- Ta2FeCo2 (space group Immm, #71), on the lattice of Zr2FeCo2: r2SCAN net magnetization 0.81 Bohr magnetons per atom
- L10 NiPt (space group P4/mmm), +1.5% shear strain between [001] and [100]: r2SCAN+rVV10 density of electronic states g(E) within roughly 0.2 eV on either side of the Fermi level 0.989 states/eV per atom, Fermi velocity averaged over the Fermi surface 4.145 10⁵ m/s, spin polarization near the Fermi level -61.44 %, maximum spin magnetic moment on a single atom 0.938 μ_B, energy relative to the unstrained structure 1.315 meV atom⁻¹, shear stress component 2.169 GPa [experiment: unstrained Ni0.5Pt0.5 (alloy, Fm-3m): ordered moment 0.28 μB (for Ni, magnetic diffuse neutron scattering)]
- C4H10Br2AuN10 (space group P-1, #2): rVV10 density of electronic states g(E) within roughly 0.4 eV on either side of the Fermi level 0.104 states/eV per atom
- SrPbIn2Al2Te8 (space group P422, #89): r2SCAN bulk elastic modulus 26 GPa
- ZrHfSe2Te2 (space group P2/m, #10): HSE06 (remark: doubtful: it includes the strain energy of another functional's geometry) E_f -1.28 eV/atom
- Sn5STe4 (space group Imm2, #44), -1.5% biaxial strain in the (100) plane: N12 (remark: doubtful: the gap is so narrow that the bands may be crossed or inverted) calculated minimum direct band gap 0.041 eV
- V2AgO6 (space group P-1, #2): HLE17 maximum spin magnetic moment on a single atom 0.391 μ_B
- GdPt3Ge (space group P4mm, #99), on the lattice of ScPt3Ge: PET-OMat-S (machine-learned potential) VRH shear modulus G 57.00 GPa, isotropic Young's modulus in the Voigt–Reuss–Hill (VRH) scheme 139.2 GPa, elastic modulus C11 146.5 GPa, elastic modulus C12 74.37 GPa, elastic modulus C13 44.12 GPa, elastic modulus C33 134.8 GPa
- Y5Ge2O12 (space group C2/m, #12), -3.6% uniaxial strain along [100], other dimensions held: MACE-MPA-0 (machine-learned potential) energy relative to the unstrained structure 14.03 meV atom⁻¹, stress along the uniaxial loading direction (positive for tension) -9.662 GPa
- Pd3Sn (space group P6_3/mmc, #194): SCAN+rVV10 density of electronic states g(E) within roughly 0.2 eV on either side of the Fermi level 0.326 states/eV per atom
- Sn3Se4 (space group P21/c): rVV10 volume 28.1 Å^3/atom
- LiFeBr2I2 (space group C2, #5): HSEsol net magnetization 0.00 Bohr magnetons per atom
- ZrNbSi2As2 (space group P4mm, #99): r2SCAN density of electronic states g(E) within roughly 0.2 eV on either side of the Fermi level 0.257 states/eV per atom, VRH shear modulus G 93.69 GPa, isotropic Young's modulus in the Voigt–Reuss–Hill (VRH) scheme 230.8 GPa, elastic modulus C11 265.8 GPa, elastic modulus C12 76.96 GPa, elastic modulus C13 77.33 GPa
- CS2 (space group Cmce): LDA E_f 0.34 eV/atom
- ZrRu2N (space group P4/nmm, #129): LDA (remark: doubtful: it includes the strain energy of another functional's geometry) E_f -0.81 eV/atom
- TiRuFeGe (space group F-43m, #216): r2SCAN calculated energy band gap 0.39 eV
- NbW6Al (space group P4/mmm), +2.4% biaxial strain in the (001) plane: WC density of electronic states g(E) within roughly 0.2 eV on either side of the Fermi level 0.816 states/eV per atom
- CrB3 (space group R-3m, #166): r2SCAN density of electronic states g(E) within roughly 0.2 eV on either side of the Fermi level 0.166 states/eV per atom
- Ta3W2Mo3 (space group Pmmm, #47), +2% biaxial strain in the (001) plane: r2SCAN density of electronic states g(E) within roughly 0.2 eV on either side of the Fermi level 0.518 states/eV per atom, energy relative to the unstrained structure 18.97 meV atom⁻¹, mean biaxial stress (tension positive) 9.027 GPa
- VCrPt6 (space group P4/mmm, #123): PBEsol+DMFT largest lasting magnetic moment of any d shell in the paramagnetic regime 3.907 μ_B, max. d-shell μ_inst 4.065 μ_B
- HgGeS (space group P3m1, #156): r2SCAN median optical transition energy 3.330 eV
- Sr3Ta2O8 (space group R-3m, #166): r2SCAN calculated density 6.078 g/cm³, mean nearest-neighbor separation 1.993 Å, lattice parameter a 5.949 Å, cell parameter along the c axis 20.13 Å, mean bond length between the Ta site and its 4 nearest neighbours 1.853 Å
- Au2HgSnSSe3 (space group Cm, #8), on the lattice of Ag2HgSnSSe3: r2SCAN calculated energy band gap 0.42 eV
- Rh4CuZnGa2 (space group P4/mmm), P4/mmm order with 100% unlike pairs: r2SCAN density of electronic states g(E) within roughly 0.4 eV on either side of the Fermi level 0.598 states/eV per atom